Computed values

Calculations on BaNiS3 (space group P63/mmc, hexagonal) with HISS yield a volume of 21.5 Å³ per atom.
Calculations on Ti2Ir7 (space group Fmmm, orthorhombic) with SevenNet-l3i5 (machine-learned potential) yield a volume of 15.5 Å³ per atom.
With r²SCAN, we obtain for caesium hexachloroniobate(V) (space group F-43m, cubic) a volume of 34.7 Å³ per atom.
Calculations on Ta3W2Mo3 (space group Imm2, orthorhombic) (ε_biax = +0.5% in the (010) plane) with PET-MAD-S 1.6 (machine-learned potential) yield a volume of 16.7 Å³ per atom.
With WC, we obtain for Ba4AsTe3 (space group Pm-3m, cubic) a volume of 40.6 Å³ per atom.
Calculations on Sc3RuIr2Ga3 (space group P-62m, hexagonal) with PBEsol yield a volume of 16.2 Å³ per atom.
Calculations on V3CrC4 (space group P4/mmm, tetragonal) with MACE-MPA-0 (machine-learned potential) yield a volume of 8.8 Å³ per atom.
Calculations on CuNbMo14 (space group Cmmm) (at 2 GPa) with PBEsol yield a volume of 15.2 Å³ per atom.
With PBEsol, we obtain for SrNi3O4 (space group Cmmm, orthorhombic) a volume of 12.7 Å³ per atom.
With r2SCAN+D3(BJ)-ATM, we obtain for Nb3W5 (space group Im-3m) a volume of 16.4 Å³ per atom.
With r²SCAN, we obtain for ZnIn4P4Se (space group R3m, rhombohedral) a volume of 25.2 Å³ per atom.
Calculations on monoclinic benzene (C6H6) (P = 1 GPa) with r2SCAN+D3(BJ) yield a volume of 8.4 Å³ per atom. When C6H6 (P21/c) at ambient pressure is measured, the volume is 8.51 Å³/atom (296 K, diffraction).
Calculations on HfPo (space group F-43m) with PET-MAD-S 1.6 (machine-learned potential) yield a volume of 36.3 Å³ per atom. As measured, HfPo (P63/mmc) has a volume of 23.95 Å³/atom (diffraction).
With TM, we obtain for ordered Zr0.75Ti0.25O2 (space group P-43m, cubic) (P = 7.5 GPa) a volume of 10.6 Å³ per atom.
With r²SCAN, we obtain for Nb6FePd (space group Pm-3, cubic) a volume of 16.7 Å³ per atom.
With r²SCAN, we obtain for In8As3Sb5 (space group C222) (-0.8% uniaxial strain along [100]) a volume of 25.7 Å³ per atom.
With r²SCAN, we obtain for Pt10SnPb (space group Pmmm, orthorhombic) a volume of 16.2 Å³ per atom.
Calculations on AuCu2In2 (space group I4mm, tetragonal) with HSE06 yield a volume of 18.0 Å³ per atom.
Calculations on Ba3ZnSe4 (space group R-3c) with HSE06 yield a volume of 32.7 Å³ per atom.
Calculations on TaMoRh2 (space group P4/mmm, tetragonal) (P = 7.5 GPa) with SevenNet-l3i5 (machine-learned potential) yield a volume of 15.1 Å³ per atom.
With PBEsol, we obtain for ordered Mg0.5Zn0.5Se (space group P3m1, trigonal) a volume of 24.3 Å³ per atom.
Calculations on Cu2Al5 (space group I4/mmm, tetragonal) with r²SCAN yield a volume of 14.4 Å³ per atom.
With PBEsol, we obtain for Au3TeSe3Br (space group R3m, rhombohedral) (remark: doubtful: it relaxed to a cell whose proportions differ from the given one's by over 8%) a volume of 26.0 Å³ per atom.
Calculations on Ga2Al2SbAs3 (space group P3m1, trigonal) with r²SCAN yield a volume of 24.4 Å³ per atom.